{"formula": "CrCs2F5", "sg": "P4/mmm, No. 123", "xc": "DFT-r2SCAN", "remark": "doubtful", "effective mass of electrons [m_0]": 1.48}
{"formula": "CoCuRu6", "sg": "Pm-3, No. 200", "xc": "MACE-MPA-0 (machine-learned potential)", "formation energy per atom [eV per atom]": 0.45}
{"formula": "C4H6O2", "sg": "Fdd2", "xc": "MACE-MPA-0+D3(BJ) (machine-learned potential)", "remark": "doubtful: it relaxed to a cell whose proportions differ from the given one's by over 8%", "average volume per atom [Å³ per atom]": 9.8}
{"formula": "Ir4MgSc", "sg": "F-43m, No. 216", "xc": "MACE-MPA-0 (machine-learned potential)", "bulk modulus B_0 [GPa]": 201}
{"formula": "rhombohedral LaAlO3", "sg": "R-3c", "xc": "DFT-PBEsol", "static dielectric constant ε_0": 26.6, "lab value": "static permittivity 24.1 (single crystal, K11 and K33 about equal, at 145 GHz)"}
{"formula": "Al4InRh5", "sg": "P4/mmm, No. 123", "xc": "BEEF-vdW", "remark": "doubtful: it includes the strain energy of another functional's geometry", "formation energy per atom [eV per atom]": -0.94}
{"formula": "As2GaIn3N2", "sg": "Pmm2, No. 25", "xc": "DFT-r2SCAN", "formation energy per atom [eV per atom]": -0.06}
{"formula": "NiV5", "sg": "P63/mmc, No. 194", "xc": "DFT-PBEsol", "near-Fermi-level density of states (DOS, window half-width ≈ 0.4 eV) [states/eV per atom]": 1.188}
{"formula": "Al3As3InSb", "sg": "P3m1, No. 156", "case": "(0001) biaxial strain, ε = +1%", "xc": "DFT-HSE06", "lattice strain Δd/d_0 of the (0001) planes [%]": -0.450}
{"formula": "NbNi4V", "sg": "Pmmn, No. 59", "xc": "PET-OMat-S (machine-learned potential)", "bulk modulus B_0 [GPa]": 196}
{"formula": "Ag5Au7Sb4O16", "sg": "P2", "xc": "DFT-r2SCAN", "D_calc [g/cc]": 9.491, "average nearest-neighbour interatomic distance [Å]": 2.085, "a-axis lattice constant [Å]": 6.711, "lattice constant b [Å]": 7.060, "lattice parameter c [Å]": 9.868, "angle between the a and c axes of the conventional cell [degrees]": 95.17}
{"formula": "HfTiO4", "sg": "P-4m2", "xc": "SevenNet-l3i5 (machine-learned potential)", "formation energy per atom [eV per atom]": -3.16, "lab value": "HfTiO4 (orthorhombic alpha-PbO2 type, disordered, Pbcn): formation enthalpy -2034 kJ/mol (powder, 298 K, oxide-melt solution calorimetry with tabulated oxide enthalpies)"}
{"formula": "CrIrZn4", "sg": "C2/m, No. 12", "xc": "PET-OMat-S (machine-learned potential)", "remark": "not the ground state", "bulk modulus B_0 [GPa]": 180}
{"formula": "YFe2Ge2", "sg": "I4/mmm", "case": "+2.25% biaxial strain in the (001) plane", "xc": "MVS", "net magnetization [Bohr magnetons per atom]": 0.96}
{"formula": "AgCa2In4Pd3", "sg": "P-4m2, No. 115", "xc": "LAK", "remark": "doubtful", "near-Fermi-level density of states (DOS, window half-width ≈ 0.2 eV) [states/eV per atom]": 0.449}
{"formula": "LaPdSn2", "sg": "Pnma", "xc": "DFT-r2SCAN", "remark": "doubtful", "near-Fermi-level density of states (DOS, window half-width ≈ 0.4 eV) [states/eV per atom]": 0.435}
{"formula": "Rh3Ni5", "sg": "I-4m2", "xc": "PBEsol+DMFT", "long-time d-shell moment in the paramagnet (maximum over sites) [μ_B]": 0.268, "largest instantaneous d-shell moment m_inst [μ_B]": 1.271, "quasi-particle mass in units of the bare band mass": 1.685}
{"formula": "AlMgNbOs", "sg": "F-43m, No. 216", "xc": "DFT-r2SCAN", "Voigt–Reuss–Hill shear modulus [GPa]": 85.49, "E_VRH [GPa]": 222.1, "C11 [GPa]": 247.5, "C12 [GPa]": 152.2, "C44 [GPa]": 126.4}
{"formula": "AlCdPt6", "sg": "P4/mmm, No. 123", "case": "in the unit cell of Pt6InAl", "xc": "DFT-PBEsol", "C33 [GPa]": 299.6, "C44 [GPa]": 100.8, "Voigt-Reuss-Hill Poisson ratio ν_VRH": 0.354, "polycrystalline longitudinal elastic wave velocity v_l [km s⁻¹]": 4.307, "S-wave velocity of the polycrystalline material [km s⁻¹]": 2.050, "elastic Debye temperature θ_D [K]": 276.9}
{"formula": "Al2GaIn3Sb6", "sg": "C222, No. 21", "xc": "SevenNet-l3i5 (machine-learned potential)", "Voigt–Reuss–Hill shear modulus [GPa]": 14.79, "E_VRH [GPa]": 39.23, "Voigt-Reuss-Hill Poisson ratio ν_VRH": 0.326, "empirical Vickers hardness estimate [GPa]": 2.233, "polycrystalline longitudinal elastic wave velocity v_l [km s⁻¹]": 3.386, "S-wave velocity of the polycrystalline material [km s⁻¹]": 1.720}
{"formula": "CdMg3O7Zn3", "sg": "R3m, No. 160", "xc": "WC", "computed E_g^dir [eV]": 0.672}
{"formula": "ψ-Au3In2", "case": "(10-10) biaxial strain, ε = +1.6%", "xc": "DFT-HSE06", "average volume per atom [Å³ per atom]": 21.2}
{"formula": "C6H11NO2", "sg": "P-1, No. 2", "case": "uniaxial [010] strain of +0.5%", "xc": "r2SCAN+D3(BJ)", "average volume per atom [Å³ per atom]": 7.6, "lab value": "unstrained C6H11NO2 (P-1): volume 8.07 Å³/atom (293 K, diffraction)"}
{"formula": "Se8VZr3", "sg": "R-3m, No. 166", "xc": "rVV10+SOC", "net magnetization [Bohr magnetons per atom]": 0.10}
{"formula": "Cd2Cs2KMg2RbSb4", "sg": "Fmm2, No. 42", "xc": "DFT-r2SCAN", "average volume per atom [Å³ per atom]": 35.5}
{"formula": "Cl2CrF4La", "sg": "I4/mmm, No. 139", "xc": "DFT-HSE06", "computed E_gap [eV]": 4.19}
{"formula": "delta-TaN", "sg": "Fm-3m", "case": "at 5 GPa", "xc": "DFT-r2SCAN", "computed E_gap [eV]": 0.00, "lab value": "TaN (NaCl type, Fm-3m) at ambient pressure: band gap 0 eV (a metal, no gap)"}
{"formula": "Hg2MgSe5Zn2", "sg": "C2221, No. 20", "xc": "DFT-r2SCAN", "average volume per atom [Å³ per atom]": 26.0}
{"formula": "Fe3Pt4In", "sg": "Pmmm", "xc": "DFT-PBEsol", "lowest optical phonon frequency at Γ (imaginary shown as negative) [1/cm]": 65.66}
{"formula": "AlInO3", "sg": "R3c, No. 161", "xc": "HSEsol", "computed E_gap [eV]": 4.03}
{"formula": "LiNaNb2Se4", "sg": "P-3m1, No. 164", "xc": "PET-OMat-S (machine-learned potential)", "Voigt–Reuss–Hill shear modulus [GPa]": 39.58, "E_VRH [GPa]": 98.87, "C11 [GPa]": 135.1, "C12 [GPa]": 53.66, "C13 [GPa]": 29.90, "C33 [GPa]": 104.2}
{"formula": "Mg2PbZnSe4", "sg": "Pm", "xc": "DFT-HSE06", "formation energy per atom [eV per atom]": -0.95}